Computed values

cubic CaCl2 (calcium chloride) in Fm-3m, No. 225 / DFT (LDA) / V/N: 23.1 Å³ per atom; vs experimental value: CaCl2 (Pnnm): volume 28.09 Å³/atom (diffraction)
monoclinic ordered PtSi0.75Ge0.25 in Pm, No. 6, -1% uniaxial strain along [001] / DFT-PBEsol / V/N: 15.2 Å³ per atom
Na2LaBiS4 in P2/m / DFT (LDA) / V/N: 23.2 Å³ per atom
CuPt-ordered In0.5Ga0.5P, +2% biaxial strain in the (10-10) plane / DFT (r2SCAN) / V/N: 23.6 Å³ per atom
orthorhombic V5Pt in Cmmm, No. 65 / DFT (LDA) / V/N: 12.9 Å³ per atom
cubic YAlF6 in Fm-3m, No. 225, +1.5% biaxial strain in the (001) plane / DFT-PBEsol / V/N: 16.1 Å³ per atom
trigonal CsZnInCl6 in P312, No. 149 / PET-OMAD-S (machine-learned potential) / V/N: 30.9 Å³ per atom
cubic LaAu5 in F-43m, No. 216 / DFT (r2SCAN) / V/N: 20.4 Å³ per atom
Cu6SiO8 in F-43m / MS-B86bl / V/N: 15.1 Å³ per atom
monoclinic CuSn2 in C2/m, No. 12 / DFT (r2SCAN) / V/N: 20.8 Å³ per atom
orthorhombic ZrSc2Pt3Pd3In3 in Imm2, No. 44 / hybrid DFT (HSE06) / V/N: 17.6 Å³ per atom
trigonal Mg2HgZn3Te6 in P3m1, No. 156 / DFT-PBEsol / V/N: 30.7 Å³ per atom
rhombohedral CaCuAl4Ge2 in R-3m, No. 166 / PET-OMat-S (machine-learned potential) / V/N: 19.6 Å³ per atom
tetragonal KAuSe2 in P4/mbm, No. 127 / hybrid DFT (HSE06) / V/N: 28.7 Å³ per atom; vs experimental value: volume 27.16 Å³/atom (diffraction)
V3S2 in I4/mmm / r²SCAN+rVV10 / V/N: 14.6 Å³ per atom
tetragonal CaNiN (calcium nickel nitride) in P42/mmc, No. 131 / DFT (r2SCAN) / V/N: 14.6 Å³ per atom; vs experimental value: volume 14.98 Å³/atom (diffraction)
tetragonal TaP (tantalum phosphide) in I41md, No. 109, -1.6% uniaxial strain along [110] / SG4 / V/N: 15.3 Å³ per atom
orthorhombic ordered NaLi2P0.5Sb0.5 in Pmm2, No. 25 / DFT-PBEsol / V/N: 20.1 Å³ per atom
monoclinic Ba2CuAgO3 in Cm, No. 8 / rev-vdW-DF2 / V/N: 21.8 Å³ per atom
orthorhombic ordered In0.5Ga0.5S in Ima2, No. 46 / PET-MAD-S 1.6 (machine-learned potential) / V/N: 24.4 Å³ per atom
tetragonal Ti2Ru3RhAl2 in I-4m2, No. 119 / hybrid DFT (HSE06) / V/N: 13.7 Å³ per atom
hexagonal YAuGe in P63mc, No. 186 / DFT (LDA) / V/N: 19.8 Å³ per atom; vs experimental value: volume 20.52 Å³/atom (diffraction)
tetragonal Cs4TlI4Cl in I4, No. 79, +1.6% uniaxial strain along [100] / DFT-PBEsol / V/N: 51.0 Å³ per atom
Y2HfZrSb2 in Immm / DFT (r2SCAN) / V/N: 25.2 Å³ per atom
monoclinic ordered MgSe0.75Te0.25 in Cm, No. 8, +0.5% uniaxial strain along [010] / DFT (r2SCAN) / V/N: 28.1 Å³ per atom
tetragonal Ca2Cu in I4/mmm, No. 139 / SevenNet-0 (machine-learned potential) / V/N: 28.3 Å³ per atom
orthorhombic ordered Hf0.5Zr0.5O2 in Cmmm, No. 65, at 9 GPa / DFT (r2SCAN) / V/N: 12.2 Å³ per atom
tetragonal Pd5SnSe2 in I4/mmm, No. 139, -3% biaxial strain in the (001) plane / HSE06+D3(BJ) / V/N: 16.4 Å³ per atom
monoclinic Ga3NSb2 in Cm, No. 8 / PET-OMAD-S (machine-learned potential) / V/N: 21.4 Å³ per atom
tetragonal HfCoGe2 in P4/nmm, No. 129, +1.5% biaxial strain in the (110) plane / DFT (r2SCAN) / V/N: 16.0 Å³ per atom
CaPdRuGe2 in I-4m2 / hybrid DFT (HSE06) / V/N: 18.1 Å³ per atom
orthorhombic ordered ScSb0.2As0.8 in Immm, No. 71 / SevenNet-0 (machine-learned potential) / V/N: 21.8 Å³ per atom